Computed values

[GGA-PBE] WMoReSe9 (P3m1, no. 156): lowest Γ-point phonon frequency excluding acoustic modes (imaginary reported as negative) = -50.79 1/cm
[rev-vdW-DF2] Pb3In2S6 (P3m1): formation enthalpy = -0.46 eV per atom
[DFT-LDA] Zr2HfPb3O9 (Cmmm, no. 65) (remark: doubtful): electron effective mass = 0.27 m0
[GGA-PBEsol] Ti2GeSi3 (C2), -4.5% biaxial strain in the (001) plane, other dimensions held: theoretical band gap = 0.00 eV
[PET-OMat-S (machine-learned potential)] YSc7N8 (C2/m, no. 12) (remark: without LO-TO splitting): top zone-centre optical mode = 625 1/cm
[r²SCAN+D3(BJ)] B3P2As (I-4m2, no. 119), -0.5% strain applied along the [100] axis: volume per atom = 12.1 Å³ per atom
[r²SCAN+rVV10] ZrGeTe (P4/nmm, no. 129), -2.4% strain applied along the [001] axis: volume per atom = 21.4 Å³ per atom [observed: unstrained ZrGeTe (P4/nmm): volume = 21.42 Å³/atom (diffraction)]
[PBE0@PBE] PbSn2SeTe2 (P3m1, no. 156): theoretical smallest valence-to-conduction band gap at the same k-point = 0.934 eV
[r²SCAN] ordered InSe0.5S0.5, ultrathin sheet, strained +2.4% along both in-plane axes: average nearest-neighbour interatomic distance = 2.614 Å, out-of-plane distance between the outermost atoms = 5.129 Å, shortest bond length from S to its first coordination sphere = 2.573 Å, longest S–X distance (X = first-shell neighbor) = 2.573 Å
[GGA-PBEsol] MnP-type iron monophosphide, shear strain of +1.12% between the [010] and [001] directions: average nearest-neighbour interatomic distance = 2.215 Å, shortest bond length from Fe to its first coordination sphere = 2.215 Å, longest Fe–X distance (X = first-shell neighbor) = 2.319 Å
[GGA-PBEsol] PbSrTi2O6 (Fm-3m), -1% uniaxial strain along [001]: E_strain = 1.130 meV per atom, uniaxial stress σ (positive in tension) = -2.861 GPa
[MACE-MPA-0 (machine-learned potential)] PdCoSi2 (P4/mmm) (remark: doubtful: it relaxed to a cell whose proportions differ from the given one's by over 8%): isotropic shear modulus μ (Hill approximation) = 20.13 GPa, Young's modulus (Voigt–Reuss–Hill average) = 58.77 GPa, C11 = 331.3 GPa, C12 = 194.3 GPa, C13 = 207.1 GPa, C33 = 331.8 GPa
[SevenNet-0 (machine-learned potential)] Ge2STe (Cm), -1.2% uniaxial strain along [100] (remark: doubtful: it relaxed to a cell whose proportions differ from the given one's by over 8%): volume per atom = 26.5 Å³ per atom
[PET-MAD-S 1.6 (machine-learned potential)] Al2Hf4CN (P-3m1, no. 164): lowest Γ-point phonon frequency excluding acoustic modes (imaginary reported as negative) = 57.65 1/cm
[MACE-MPA-0 (machine-learned potential)] silver plumbite (C2/c, no. 15): volume per atom = 18.8 Å³ per atom [observed: volume = 17.30 Å³/atom (diffraction)]
[MACE-MPA-0 (machine-learned potential)] ordered Cs0.5Rb0.5Br (P-3m1, no. 164) (remark: without LO-TO splitting): top zone-centre optical mode = 84 1/cm